Calculated properties

According to PET-OMat, harmonic, on a structure that the potential relaxed and DFT didn't, BiIr2O7 (Imma) has a lowest optical phonon at Γ (negative if imaginary) by a learned potential of 51 cm⁻¹, a highest phonon at Γ without the LO shift by a learned potential of 779 cm⁻¹, a lowest phonon among the waves that double the cell (negative if imaginary) by a learned potential of 41 cm⁻¹, a most imaginary phonon (negative, or 0 if there is none) by a learned potential of 0 cm⁻¹, a top of the phonon spectrum by a learned potential of 794 cm⁻¹ and a mean phonon frequency by a learned potential of 344 cm⁻¹.
At the r2SCAN level, MgTcO3 (R-3) shows a density of 5.29 g/cm³, an energy above competing phases of 13 meV/atom and a cohesive energy of 5.48 eV/atom.
According to r2SCAN, Ti2CrMn (Fm-3m) has a calculated band gap of 0.00 eV.
At the r²SCAN+U level, the (10-1) surface of CaZn3Fe8O16 (C2) shows a surface energy of 1.09 J/m2.
According to r2SCAN, LaB3O6 (Pca2_1) (spin-restricted) has a volume of 8.9 Å³/atom. In the lab, LaB3O6 (C2/c) shows a volume of 10.60 Å³/atom (diffraction).
At the r2SCAN level, Zr2Sb2O7 (Cc) shows a magnetic moment of 0.00 μB/atom.
According to r²SCAN+rVV10, Cu2Ge2MoTe5 (P1) has a volume of 26.0 Å³/atom.
At the r2SCAN level, ZrTi2Ru (F-43m) shows a calculated band gap of 0.00 eV.
At the HSE06 level, YRuO4 (P21/c) shows a calculated band gap of 1.93 eV.
According to r²SCAN+U, Al3CrO6 (R3) has a largest atomic moment of 2.42 μB, a magnetisation of 0.00 T and a lead of parallel spins over the best other order of -2 meV per magnetic atom.
According to r²SCAN+U, Cu20Fe2O13 (C2) has a formation energy of -0.70 eV/atom.
At the r2SCAN level, the (10-1) surface of NaTcO(AsO4) (C2/c) (remark: may be polar) shows a surface energy of 0.73 J/m2.
According to rev-vdW-DF2, HfTe2 (R-3m) has a density of 7.75 g/cm³, an energy above competing phases of 16 meV/atom and a states at Fermi level of 0.27 per eV per atom.
According to HSE06, KNaMoO4 (P3m1) has a calculated least direct gap of 6.23 eV, a calculated band gap with spin-orbit coupling of 6.17 eV, a density of 3.11 g/cm³ and an energy above competing phases of 28 meV/atom.
According to r²SCAN+rVV10, Rh2SbTe6 (Pnnm) has a formation energy of -0.31 eV/atom.
At the r2SCAN level, GdLuY2RuBr5 (P1) shows a bulk modulus of 22 GPa.
At the r2SCAN level, CaGd2O4 (Fd-3m) shows a shear modulus of 46 GPa and a Young's modulus of 122 GPa.
At the r2SCAN level, Fe2Al5 (P4/mmm) shows a largest atomic moment of 2.09 μB, a magnetisation of 0.00 T, a size of the spin polarisation at Fermi level of 0.00 % and a lead of parallel spins over the best other order of -25 meV per magnetic atom.
At the r²SCAN+rVV10 level, NaSrAuHgAs2 (Pmma) shows a density of 7.43 g/cm³, an energy above competing phases of 27 meV/atom and a cohesive energy of 2.96 eV/atom.
At the r2SCAN level, LaGaWO6 (P2_1/m) shows a magnetic moment of 0.00 μB/atom.
At the r2SCAN level, V2Cr3Si (P3m1) shows a magnetic moment of 0.43 μB/atom.
At the r²SCAN+U+rVV10 level, CsMo2Br7 (I4_1/amd) shows a largest atomic moment of 2.21 μB, a magnetisation of 0.00 T and a lead of parallel spins over the best other order of -27 meV per magnetic atom.
According to r2SCAN, Ca3As2 (Pnma) has a formation energy of -1.35 eV/atom.
According to r2SCAN, the (221) surface of Ni3Cu (Pm-3m) has a work function of 4.66 eV.